Simulation summary

RhPt<sub>3</sub> (space group Pm-3m) by r²SCAN+rVV10 (remark: doubtful) → ⟨v<sub>F</sub>⟩ 3.246 10⁵ m/s
Cu2AuIn (space group P4/mmm) by rev-vdW-DF2 (remark: without LO-TO splitting) → highest optical phonon frequency at Γ 183 cm^-1
In<sub>4</sub>Al<sub>3</sub>N<sub>2</sub>Sb<sub>5</sub> (space group R3m) by HSE06 → atomic volume 26.5 Å3/atom
ordered Pt<sub>3</sub>Si<sub>0.5</sub>Ge<sub>1.5</sub> (space group C2/m), uniaxial strain ∥ [100]: +0.8% by HSE06 → calculated band gap 0.00 eV
Ta<sub>2</sub>RhSi<sub>2</sub> (space group P4/mbm) by WC → density of electronic states g(E) within roughly 0.2 eV on either side of the Fermi level 0.595 states/eV per atom
MgAl<sub>8</sub> (space group I4/mmm) by PBEsol → wavenumber of the lowest-lying optical phonon at the Brillouin zone centre (negative if imaginary) 156.0 cm^-1
Ta2NbSi (space group Ama2) by TM → E<sub>form</sub> -0.38 eV/atom
Al<sub>3</sub>Zn<sub>2</sub>Sn (space group P4/mmm) by PET-MAD-S 1.6 (machine-learned potential) → E<sub>form</sub> 0.15 eV/atom
rhombohedral Cl6CsCu2Rh (space group R-3), at 6 GPa by r2SCAN (remark: without LO-TO splitting) → highest optical phonon frequency at Γ 342 cm^-1
Cr<sub>3</sub>Mo<sub>2</sub>WB<sub>6</sub> (space group C2), lattice fixed to that of Ta<sub>3</sub>Mo<sub>2</sub>WB<sub>6</sub> by LAK → density of electronic states g(E) within roughly 0.4 eV on either side of the Fermi level 0.626 states/eV per atom
ordered PtS<sub>0.5</sub>Se<sub>1.5</sub> (space group P-3m1) by BEEF-vdW (remark: doubtful: it relaxed to a cell whose proportions differ from the given one's by over 8%) → calculated band gap 0.59 eV
chlorargyrite (silver monochloride) by PBEsol (remark: without LO-TO splitting) → highest optical phonon frequency at Γ 116 cm^-1; vs expt.: highest zone-centre phonon = 105 cm⁻¹ (290 K, far-infrared reflection)
Zr<sub>3</sub>S<sub>2</sub>Se<sub>4</sub> (space group P-3m1) by HSE06+D3(BJ) → wavenumber of the lowest-lying optical phonon at the Brillouin zone centre (negative if imaginary) 28.35 cm^-1
Ga<sub>2</sub>Al<sub>3</sub>PBi<sub>4</sub> (space group R3m) by r²SCAN+D3(BJ)+SOC (remark: doubtful: the gap is so narrow that the bands may be crossed or inverted) → calculated minimum direct band gap 0.079 eV
manganese monophosphide (space group Cmcm) by LDA → calculated band gap 0.00 eV; vs expt.: MnP (Pnma): band gap = 0 eV (a metal, no gap)
Si<sub>6</sub>GeCSn<sub>4</sub> (space group C2), under biaxial strain of +2.4% in the (001) plane by HISS → atomic volume 22.9 Å3/atom
MgIn2Se4 (space group I-42m), +1.6% biaxial strain in the (110) plane by r²SCAN+D3(BJ) → calculated band gap 1.45 eV
tetragonal CaSnN2 (space group I-42d) by PET-OMAD-S (machine-learned potential) (remark: doubtful: the cell is unstable against strain in DFT) → G<sub>VRH</sub> 47.55 GPa, Hill Young's modulus E<sub>H</sub> 122.2 GPa, C<sub>11</sub> 244.9 GPa, C<sub>12</sub> 72.85 GPa, C<sub>13</sub> 64.58 GPa, C<sub>33</sub> 84.50 GPa
Hf3SnO8 (space group P-43m) by PBEsol (remark: without LO-TO splitting) → highest optical phonon frequency at Γ 713 cm^-1
In<sub>2</sub>Ga<sub>3</sub>BAs<sub>6</sub> (space group Pmm2) by HSE06 → E<sub>form</sub> -0.22 eV/atom
CsCl-type CoSi (space group Pm-3m), -2.25% biaxial strain in the (001) plane, other dimensions held by r²SCAN+SOC → magnetic moment 0.41 μB/atom
AuCoS<sub>2</sub> (space group R-3m) by PBEsol → atomic volume 16.3 Å3/atom
ZrIn<sub>2</sub>Ga (space group P4/mmm) by r2SCAN → E<sub>form</sub> -0.33 eV/atom
ordered Ti<sub>2</sub>CSi<sub>0.5</sub>Sn<sub>0.5</sub> (space group P-6m2) by r2SCAN → atomic volume 13.9 Å3/atom